Computed values

As measured, Cs2CoSiO4 (Cmc21) has a volume of 18.46 Å³/atom (diffraction). We ran r2SCAN+U on Cs<sub>2</sub>CoSiO<sub>4</sub> (No. 36) and found that its mean atomic volume is 18.6 Å^3/atom.